KScHf2O6 (Pmm2) by GGA-PBE => density 6.165 g/cm³, mean distance to the nearest neighbour 2.077 Å, lattice constant a 3.650 Å, lattice constant b 7.905 Å, lattice constant c 5.013 Å, mean distance from the Hf site to its 5 nearest neighbours 2.022 Å
rock-salt CdO by GGA-PBEsol => density 8.197 g/cm³, mean distance to the nearest neighbour 2.352 Å, lattice constant a 4.703 Å, mean distance from the Cd site to its 6 nearest neighbours 2.352 Å; vs experimental value: density 8.15 g/cm³ (293 K, crystalline), a = 4.694 Å (298 K)
intermetallic FeNi₇ (#225) by WC => density of states within about 0.2 eV of the Fermi level 1.249 states/eV per atom, spin polarisation near the Fermi level -75.03 %, largest spin moment on one atom 2.855 μB
GeSi₂N₄ (#11), -1% equibiaxial strain in (001) by GFN1-xTB (tight binding) => energy relative to the unstrained cell 2.235 meV/atom, mean in-plane stress, positive in tension -3.076 GPa
tantalum tungsten sulfide TaWS₄ (#164) by DFT-LDA => calculated band gap 0.0 eV
ordered Zr₀.₂₅Ti₀.₇₅O₂ (#21), +1.6% equibiaxial strain in (010) by GGA-PBE => volume 13 Å³/atom
TiSiO4 (P63mc) by GGA-PBEsol => mean electron mass 2.76 m_e
magnesium zinc oxide Mg₅ZnO₆ (#12) by DFT-LDA => hole mass (harmonic mean over directions) 1.661 m_e
intermetallic V₄Zn₅ (#139) by AM05 => calculated band gap 0.0 eV
ordered Ge₁.₅Si₁.₅N₄ (#174), +1.5% equibiaxial strain in (0001) by PET-MAD-S 1.6+D3(BJ) (machine-learned potential) => volume 11 Å³/atom
intermetallic Ag₅In₄Sn (#8), -1% equibiaxial strain in (010) by r2SCAN meta-GGA => lattice constant a 19.24 Å, lattice constant b 3.130 Å, lattice constant c 7.125 Å, density 8.653 g/cm³, mean distance to the nearest neighbour 2.881 Å, shortest distance from In to its first shell of neighbours 2.854 Å
tungsten oxide WO₃ (#129) by GGA-PBEsol (remark: doubtful: it includes the strain energy of another functional's geometry) => energy of formation -2.2 eV/atom; vs experimental value: WO3 (P21/c): formation enthalpy -842.9 kJ/mol
yttrium hafnium titanium oxide Y₂HfTiO₇ (#12), ordering with C2/m symmetry, 100% of pairs unlike by MACE-MPA-0 (machine-learned potential) => transverse speed of sound in a polycrystal 2.737 km/s, elastic Debye temperature 364.2 K
CaRhO₂S (#123) by MACE-MPA-0 (machine-learned potential) => elastic constant C44 17.91 GPa, Poisson's ratio (Hill average) 0.317, longitudinal speed of sound in a polycrystal 5.449 km/s, transverse speed of sound in a polycrystal 2.819 km/s, elastic Debye temperature 375.0 K
lonsdaleite-type Sn by DFT-LDA => density 5.824 g/cm³, mean distance to the nearest neighbour 2.798 Å, lattice constant a 4.566 Å, lattice constant c 7.500 Å, mean distance from the Sn site to its 4 nearest neighbours 2.801 Å; vs experimental value: Sn (β (white, tetragonal), I41/amd): density 7.298 g/cm³
ordered W₀.₅Mo₀.₅O₃ (#103), +1% equibiaxial strain in (001) by HSE06@PBE => calculated smallest direct gap 2.320 eV
intermetallic YAl₂ (#227) by PET-MAD-S 1.6 (machine-learned potential) => lowest optical phonon at the zone centre (negative if imaginary) 143.5 cm⁻¹
Cu3PS3 (R3c) by GGA-PBEsol => mean electron mass 0.44 m_e
Zn8S5Se3 (P3m1) by Stillinger-Weber (force field) => volume 21 Å³/atom
LiBiO2 (P-6m2) by HSE06@PBE => calculated band gap 1.8 eV
scandium gallium oxide ScGaO₃ (#161), -1% equibiaxial strain in (0001) by GGA-PBE => energy relative to the unstrained cell 2.775 meV/atom, mean in-plane stress, positive in tension -3.823 GPa
intermetallic RuCoCuAl (#216) by GGA-PBEsol => net moment 0.4 μB/atom
intermetallic Co₃Cu₂ (#71), uniaxial strain ε = +0.8% along [100] by DFT-LDA => longest distance from Cu to its first shell of neighbours 2.466 Å, mean transverse strain -0.255 %
ordered Ta₀.₆Nb₀.₄Ru (#10) by PET-OMat-S (machine-learned potential) => energy of formation -0.3 eV/atom
ordered In₀.₂Ga₀.₄Al₀.₄N (#160) by WC => hole mass (harmonic mean over directions) 0.607 m_e
defect chalcopyrite HgGa₂S₄ by MACE-MPA-0 (machine-learned potential) => volume 24 Å³/atom; vs experimental value: volume 22.21 Å³/atom (diffraction)
intermetallic Ni₄AgCuSn₂ (#166), -1.6% equibiaxial strain in (0001) by GGA-PBE => volume 14 Å³/atom
Mn2Tl5Ge5 (Cmcm) by GGA-PBE => energy of formation 0.1 eV/atom
CoPdGe (P4/nmm) by DFT-LDA (remark: doubtful: it includes the strain energy of another functional's geometry) => energy of formation -0.3 eV/atom
WMoS3Se (P3m1) by HSEsol => calculated band gap 1.2 eV
barium lead tin oxide BaPbSn₂O₆ (#25), +2% equibiaxial strain in (100) by GGA-PBE => mean electron mass 0.21 m_e
yttrium aluminum oxide YAlO₃ (#160) by r2SCAN meta-GGA => density 5.428 g/cm³, mean distance to the nearest neighbour 1.961 Å, lattice constant a 5.206 Å, lattice constant c 6.409 Å, mean distance from the Y site to its 3 nearest neighbours 2.472 Å; vs experimental value: YAlO3 (orthorhombic, Pnma): density 5.35 g/cm³ (single crystal, undoped)